Calculated properties

formula; symmetry; case; theory; calculated least direct gap [eV]; lab value
ClF6Na3Sn2; R-3c; geometry: r2SCAN; LC-ωPBE; 9.43; -
columbite calcium metaniobate; -; -; r²SCAN+D4; 4.30; -
CuRbSe3Zr; Cmcm; -; HSE06; 1.05; band gap 0.95 eV (diffuse reflectance)
Ag2I4MoO14; C2/c; -; PBEsol; 1.75; -
ClInS4Sb2; C2/m; -; r²SCAN0; 3.06; band gap 1.8 eV (UV-vis diffuse reflectance)
zincblende magnesium monosulfide; -; -; HSEsol; 4.45; -
tolbachite (CuCl2); C2/m; -; LAK; 1.51; -
BaCuSF (barium copper sulfide fluoride); P4/nmm; -; rVV10; 1.60; band gap 3.2 eV (optical measurement)